Task: estimate the PET-OMat-S (machine-learned potential) result for titanium cobalt germanide (TiCo6Ge6) in P6/mmm (-2.25% uniaxial strain along [0001]).
Answer: mean atomic volume 13 Å³/atom

Task: estimate the DFT (r2SCAN) result for Mg3Ag2P2S in P4/mmm (at 8 GPa).
Answer: DOS within ~0.2 eV of E_F 0.369 states/eV per atom

Q: What does rev-vdW-DF2 give for SrGe2I6 in C2/m (-2% biaxial strain in the (001) plane)?
A: The electron effective mass m* is 0.43 m_e.

Task: estimate the DFT (LDA) result for nickel silicide (NiSi2) in Fm-3m (+1.5% biaxial strain in the (001) plane).
Answer: mean atomic volume 13 Å³/atom
When unstrained NiSi2 (Fm-3m) is measured, the volume is 13.17 Å³/atom (diffraction).

Task: estimate the hybrid DFT (HSE06) result for intermetallic MnPd4Pt in C2/m (+2% biaxial strain in the (001) plane).
Answer: DOS within ~0.4 eV of E_F 0.583 states/eV per atom, spin polarisation near the Fermi level -33.92 % and max. atomic spin moment m_s 4.496 μB

Q: What does rev-vdW-DF2 give for Ca2CN2H2 in P-3m1?
A: The calculated electronic band gap is 2.8 eV.

Task: estimate the PBEsol+DMFT result for Hf4NbS8Te2 in P3m1 (+1% uniaxial strain along [11-20]).
Answer: largest paramagnetic-state d-shell local moment at long times 0.305 μB, max. d-shell μ_inst 1.754 μB and QP mass enhancement 1.168

Q: What does DFT (r2SCAN) give for vanadium nickel selenide (VNi3Se4) in P-42m (-1% biaxial strain in the (001) plane)?
A: The cell parameter a is 5.258 Å, the cell parameter along the c axis is 5.470 Å, the ρ_calc is 5.962 g/cm3, the mean nearest-neighbor separation is 2.337 Å, the shortest Se–neighbor distance in the first coordination shell is 2.330 Å and the longest Se–X distance (X = first-shell neighbor) is 2.380 Å.

Q: What does OFR2 give for C15H7Cl2N4O2 in P2_1/c (at 2 GPa)?
A: The calculated E_g (direct) is 0.309 eV.

Task: estimate the EAM (force field) result for TaPd7 in C2/m.
Answer: minimum optical phonon frequency ω_min at the Γ point (imaginary modes negative) 60.66 cm-1

Task: estimate the evGW0@r2SCAN result for ScZn3AlO6 in R3m (at 1.5 GPa).
Answer: calculated electronic band gap 4.5 eV

Task: estimate the DFT-PBEsol result for intermetallic Mg3Pd4In2 in P-3m1.
Answer: mean atomic volume 17 Å³/atom

Task: estimate the DFT (r2SCAN) result for Cu4Ge2TeSSe4 in Cm (-2% biaxial strain in the (010) plane).
Answer: mean atomic volume 21 Å³/atom

Q: What does DFT (LDA) give for intermetallic AgAu2InSn2 in P-4m2?
A: The DOS within ~0.2 eV of E_F is 0.333 states/eV per atom.

Task: estimate the DFT-PBEsol result for calcium titanium oxide (CaTiO3) in I4/m.
Answer: electron effective mass m* 2.54 m_e

Q: What does DFT-PBEsol give for Mg4Zn3CdSe8 in C2 (+3% uniaxial strain along [001])?
A: The electron effective mass m* is 0.14 m_e.

Q: What does LDA (VWN) give for HgTe in P-3m1?
A: The DOS within ~0.2 eV of E_F is 0.117 states/eV per atom.

Task: estimate the LAK result for strontium chromium oxide (SrCrO4) in Pnma (remark: doubtful: it includes the strain energy of another functional's geometry).
Answer: formation enthalpy -2.5 eV per atom
In experiments on SrCrO4 (monoclinic, P21/c), the formation enthalpy is -1435 kJ/mol.

Q: What does DFT-PBEsol give for intermetallic W3Nb3Pt2 in Pmm2?
A: The Debye temperature (elastic) is 341.7 K.

Task: estimate the DFT-PBEsol result for MoCrSb4 in Cm (-1.2% biaxial strain in the (001) plane).
Answer: mean atomic volume 20 Å³/atom

Q: What does PBEsol+DMFT give for palladium niobium oxide (PdNb2O6) in C2/m (on the lattice of CuNb2O6)?
A: The largest paramagnetic-state d-shell local moment at long times is 1.624 μB and the max. d-shell μ_inst is 1.735 μB.

Task: estimate the DFT (r2SCAN) result for Ti2Ni in I4/mcm.
Answer: calculated electronic band gap 0.0 eV

Q: What does LAK give for VSi4C5 in R3m (remark: doubtful: it includes the strain energy of another functional's geometry)?
A: The formation enthalpy is -0.2 eV per atom.

Q: What does BEEF-vdW give for intermetallic VAu2 in Cmcm (-3% uniaxial strain along [100])?
A: The magnetization M is 0.0 μB per atom.

Task: estimate the PET-MAD-S 1.6 (machine-learned potential) result for MgAgGaTe3 in Cm.
Answer: mean atomic volume 32 Å³/atom

Task: estimate the rVV10 result for SbAsTe3 in C2/m.
Answer: formation enthalpy 0.0 eV per atom

Task: estimate the DFT-PBEsol result for ordered Zn0.2Cd0.8Se in I-4.
Answer: minimum optical phonon frequency ω_min at the Γ point (imaginary modes negative) 49.10 cm-1

Q: What does hybrid DFT (HSE06) give for intermetallic Ba2ZnGa in Imm2 (remark: doubtful)?
A: The DOS within ~0.2 eV of E_F is 0.462 states/eV per atom.

Q: What does DFT (r2SCAN) give for Ag3TeSe4 in Pm-3m (C2/m order with 50% unlike pairs)?
A: The ρ_calc is 7.225 g/cm3, the mean nearest-neighbor separation is 2.804 Å and the cell parameter a is 5.607 Å.

Task: estimate the hybrid DFT (HSE06) result for tantalum chromium manganese oxide (TaCr2MnO8) in Cm.
Answer: magnetization M 0.7 μB per atom

Task: estimate the DFT-PBEsol result for Li2PbF6 in P321.
Answer: mean atomic volume 12 Å³/atom

Q: What does DFT (r2SCAN) give for intermetallic RhCo4Ga5 in P4/mmm (-1% uniaxial strain along [001]) (remark: doubtful)?
A: The E_strained − E_unstrained is 0.278 meV/atom and the uniaxial stress (+ tensile, − compressive) is -0.766 GPa.